DFT-r2SCAN run on CaZn4Si3 in P4/mmm, no. 123 finished: a-axis length = 4.240 angstrom, lattice parameter c = 7.754 angstrom, volumetric mass density = 4.597 g cm⁻³, average nearest-neighbour interatomic distance = 2.551 angstrom
DFT-PBEsol run on W2MoC2Si in Cm, no. 8 finished: a-axis length = 8.070 angstrom, b lattice parameter = 2.949 angstrom, lattice parameter c = 6.020 angstrom, volumetric mass density = 12.12 g cm⁻³, average nearest-neighbour interatomic distance = 2.198 angstrom, β (conventional cell) = 99.42 °
DFT-r2SCAN run on Sc2HfTe4 in Cmmm, no. 65, +1% isotropic strain within the (001) plane finished: a-axis length = 8.470 angstrom, b lattice parameter = 11.66 angstrom, lattice parameter c = 4.041 angstrom, volumetric mass density = 6.477 g cm⁻³, average nearest-neighbour interatomic distance = 2.920 angstrom, shortest bond length from Te to its first coordination sphere = 2.916 angstrom
DFT-HSE06 run on ordered In0.6Al0.4P0.6As0.4 in R3m, no. 160, at 3 GPa finished: a-axis length = 4.054 angstrom, lattice parameter c = 49.83 angstrom, volumetric mass density = 4.505 g cm⁻³, average nearest-neighbour interatomic distance = 2.453 angstrom, shortest bond length from In to its first coordination sphere = 2.501 angstrom, longest In bond length in the first coordination shell = 2.589 angstrom
DFT-r2SCAN run on ordered Sn0.25Si0.75 in Cm, no. 8 finished: a-axis length = 13.38 angstrom, b lattice parameter = 4.037 angstrom, lattice parameter c = 7.029 angstrom, volumetric mass density = 3.603 g cm⁻³, average nearest-neighbour interatomic distance = 2.415 angstrom, β (conventional cell) = 99.80 °
DFT-r2SCAN run on Be3Zn3SeTe5 in P3m1, no. 156 finished: a-axis length = 4.099 angstrom, lattice parameter c = 20.32 angstrom, volumetric mass density = 5.282 g cm⁻³, average nearest-neighbour interatomic distance = 2.462 angstrom
r2SCAN+D3(BJ) run on ordered GaTe0.25S0.75 in P3m1, no. 156, -0.75% isotropic strain within the (0001) plane finished: a-axis length = 3.683 angstrom, volumetric mass density = 4.458 g cm⁻³, average nearest-neighbour interatomic distance = 2.391 angstrom, shortest bond length from Ga to its first coordination sphere = 2.355 angstrom, longest Ga bond length in the first coordination shell = 2.563 angstrom, strain perpendicular to the (0001) plane = 0.406 %
DFT-r2SCAN run on stannite Cu2ZnGeSe4 finished: a-axis length = 5.579 angstrom, lattice parameter c = 11.19 angstrom, volumetric mass density = 5.541 g cm⁻³, average nearest-neighbour interatomic distance = 2.405 angstrom, average distance from Se to its 4 nearest neighbors = 2.418 angstrom; vs experiment: a = 5.61 Å (reported as stannite, Cu/Zn disorder likely, X-ray diffraction), density 5.52 g/cm³ (stannite, X-ray)
DFT-r2SCAN run on Sn3SiGe4 in Cm, at 2 GPa finished: a-axis length = 14.00 angstrom, b lattice parameter = 4.173 angstrom, lattice parameter c = 7.265 angstrom, volumetric mass density = 5.360 g cm⁻³, average nearest-neighbour interatomic distance = 2.505 angstrom, shortest bond length from Ge to its first coordination sphere = 2.446 angstrom
DFT-r2SCAN run on γ-Sr2GeSe4, -1.5% isotropic strain within the (001) plane finished: a-axis length = 10.21 angstrom, b lattice parameter = 10.50 angstrom, lattice parameter c = 7.538 angstrom, volumetric mass density = 4.633 g cm⁻³, average nearest-neighbour interatomic distance = 2.553 angstrom, shortest bond length from Se to its first coordination sphere = 2.361 angstrom; vs experiment: Sr2GeSe4 (Ama2): a = 10.284, b = 10.543, c = 7.411 Å (X-ray diffraction, on the paper's own axes); unstrained Sr2GeSe4 (orthorhombic, Ama2): density 4.66 g/cm³ (calculated from lattice parameters)
DFT-r2SCAN run on ZnIn2 in I4/mcm (remark: doubtful: the k-mesh, or the interpolation on it, may be too coarse) finished: a-axis length = 6.935 angstrom, lattice parameter c = 5.509 angstrom
r2SCAN+D3(BJ) run on InGa3Te3S in P3m1, -2% biaxial strain in the (0001) plane finished: a-axis length = 3.946 angstrom, lattice parameter c = 16.98 angstrom, volumetric mass density = 5.358 g cm⁻³, average nearest-neighbour interatomic distance = 2.552 angstrom, shortest bond length from S to its first coordination sphere = 2.541 angstrom, longest S bond length in the first coordination shell = 2.541 angstrom
DFT-r2SCAN run on PtNiCuAl3 in P3m1, no. 156, uniaxial [1-100] strain of +1.2% finished: a-axis length = 4.217 angstrom, lattice parameter c = 5.149 angstrom, volumetric mass density = 8.426 g cm⁻³, average nearest-neighbour interatomic distance = 2.515 angstrom, shortest bond length from Pt to its first coordination sphere = 2.553 angstrom, longest Pt bond length in the first coordination shell = 2.599 angstrom
DFT-HSE06 run on LiCuAl2Se4 in I-42m, no. 121 finished: a-axis length = 5.515 angstrom, lattice parameter c = 11.73 angstrom, volumetric mass density = 4.100 g cm⁻³, average nearest-neighbour interatomic distance = 2.425 angstrom
DFT-HSE06 run on double perovskite Sr2AlTaO6 in Fm-3m finished: a-axis length = 7.784 angstrom, volumetric mass density = 6.747 g cm⁻³, average nearest-neighbour interatomic distance = 2.089 angstrom; vs experiment: a = 7.795 Å (polycrystal)
DFT-r2SCAN run on PbSi7C2Ge6 in Imm2, no. 44, uniaxial [001] strain of +1.6% finished: a-axis length = 7.359 angstrom, b lattice parameter = 7.519 angstrom, lattice parameter c = 11.00 angstrom, volumetric mass density = 4.710 g cm⁻³, average nearest-neighbour interatomic distance = 2.201 angstrom, shortest bond length from Si to its first coordination sphere = 1.980 angstrom
DFT-PBEsol run on ordered Sc0.5Al0.5N in P-4m2, no. 115 finished: a-axis length = 3.254 angstrom, lattice parameter c = 4.649 angstrom, volumetric mass density = 3.372 g cm⁻³, average nearest-neighbour interatomic distance = 1.967 angstrom, shortest bond length from Al to its first coordination sphere = 1.933 angstrom, longest Al bond length in the first coordination shell = 1.933 angstrom
DFT-r2SCAN run on TaVGa in Imma, no. 74, -1% isotropic strain within the (100) plane finished: a-axis length = 4.988 angstrom, b lattice parameter = 4.999 angstrom, lattice parameter c = 7.182 angstrom, volumetric mass density = 11.19 g cm⁻³, average nearest-neighbour interatomic distance = 2.641 angstrom, shortest bond length from V to its first coordination sphere = 2.494 angstrom
DFT-r2SCAN run on ordered In0.5Al0.5N in R-3m, no. 166, at 10 GPa finished: a-axis length = 3.034 angstrom, lattice parameter c = 15.09 angstrom, volumetric mass density = 7.035 g cm⁻³, average nearest-neighbour interatomic distance = 2.111 angstrom, shortest bond length from N to its first coordination sphere = 2.062 angstrom, longest N bond length in the first coordination shell = 2.259 angstrom
DFT-r2SCAN run on ZnCu2Cl4 in I-42m, at 16 GPa finished: a-axis length = 4.861 angstrom, lattice parameter c = 9.798 angstrom, volumetric mass density = 4.794 g cm⁻³, average nearest-neighbour interatomic distance = 2.195 angstrom, avg. NN distance at the Zn site (4 neighbors) = 2.202 angstrom
DFT-r2SCAN run on ordered Sc2P0.5As0.5Bi in P2/m, no. 10, at 0.5 GPa finished: a-axis length = 6.877 angstrom, b lattice parameter = 3.967 angstrom, lattice parameter c = 7.108 angstrom, volumetric mass density = 6.365 g cm⁻³, average nearest-neighbour interatomic distance = 2.774 angstrom, shortest bond length from Sc to its first coordination sphere = 2.699 angstrom
DFT-r2SCAN run on YScAl2N4 in C2/m, no. 12, +4.5% isotropic strain within the (001) plane finished: a-axis length = 10.65 angstrom, b lattice parameter = 3.232 angstrom, lattice parameter c = 5.323 angstrom, volumetric mass density = 4.530 g cm⁻³, average nearest-neighbour interatomic distance = 2.071 angstrom, shortest bond length from Al to its first coordination sphere = 1.973 angstrom
DFT-r2SCAN run on SrGa6 in P4/mmm finished: a-axis length = 4.333 angstrom, lattice parameter c = 7.772 angstrom, volumetric mass density = 5.757 g cm⁻³, average nearest-neighbour interatomic distance = 2.599 angstrom
DFT-r2SCAN run on B11 TiAu in P4/nmm, +0.8% uniaxial strain along [001] finished: a-axis length = 3.316 angstrom, lattice parameter c = 6.136 angstrom, volumetric mass density = 12.05 g cm⁻³, average nearest-neighbour interatomic distance = 2.719 angstrom, shortest bond length from Ti to its first coordination sphere = 2.719 angstrom, longest Ti bond length in the first coordination shell = 3.316 angstrom; vs experiment: unstrained TiAu (P4/nmm): a = 3.335, c = 6.028 Å
DFT-r2SCAN run on PbTa2O6 in P4/mmm, +1.5% uniaxial strain along [001] finished: a-axis length = 3.930 angstrom, lattice parameter c = 8.130 angstrom, volumetric mass density = 8.795 g cm⁻³, average nearest-neighbour interatomic distance = 2.063 angstrom, shortest bond length from Pb to its first coordination sphere = 2.768 angstrom, longest Pb bond length in the first coordination shell = 2.779 angstrom
DFT-r2SCAN run on ScGaAlN3 in I4mm, no. 107 finished: a-axis length = 3.056 angstrom, lattice parameter c = 12.65 angstrom, volumetric mass density = 5.165 g cm⁻³, average nearest-neighbour interatomic distance = 2.029 angstrom, shortest bond length from Sc to its first coordination sphere = 2.162 angstrom, longest Sc bond length in the first coordination shell = 2.206 angstrom
DFT-r2SCAN run on zinc-blende InSb in F-43m finished: a-axis length = 6.558 angstrom, volumetric mass density = 5.571 g cm⁻³, average nearest-neighbour interatomic distance = 2.840 angstrom, shortest bond length from In to its first coordination sphere = 2.840 angstrom, longest In bond length in the first coordination shell = 2.840 angstrom; vs experiment: a = 6.48 Å (cubic), density 5.775 g/cm³ (298 K)
DFT-r2SCAN run on SnGe3Si6 in I-4m2 finished: a-axis length = 3.969 angstrom, lattice parameter c = 28.12 angstrom, volumetric mass density = 3.786 g cm⁻³, average nearest-neighbour interatomic distance = 2.411 angstrom
r2SCAN+D3(BJ) run on ZrTiTe4 in P2/m, +2.4% biaxial strain in the (100) plane finished: a-axis length = 6.515 angstrom, b lattice parameter = 3.980 angstrom, lattice parameter c = 6.899 angstrom, volumetric mass density = 6.030 g cm⁻³, average nearest-neighbour interatomic distance = 2.822 angstrom, shortest bond length from Te to its first coordination sphere = 2.805 angstrom; vs experiment: ZrTiTe4 (P2/m): c = 6.55 Å (X-ray diffraction, on the paper's own axes)
DFT-r2SCAN run on KAg2BiCl6 in R-3, no. 148 finished: a-axis length = 6.938 angstrom, lattice parameter c = 22.25 angstrom, volumetric mass density = 3.634 g cm⁻³, average nearest-neighbour interatomic distance = 2.763 angstrom
HSE06+D3 run on Mg2Al2S2Se3 in P-3m1, no. 164 finished: a-axis length = 3.803 angstrom, lattice parameter c = 15.78 angstrom, volumetric mass density = 3.390 g cm⁻³, average nearest-neighbour interatomic distance = 2.371 angstrom, shortest bond length from Al to its first coordination sphere = 2.158 angstrom, longest Al bond length in the first coordination shell = 2.158 angstrom
DFT-r2SCAN run on WC-type VN finished: a-axis length = 2.731 angstrom, lattice parameter c = 2.639 angstrom, volumetric mass density = 6.326 g cm⁻³, average nearest-neighbour interatomic distance = 2.056 angstrom, average distance from V to its 6 nearest neighbors = 2.056 angstrom; vs experiment: VN (NaCl type, Fm-3m): density 6.102 g/cm³ (X-ray density)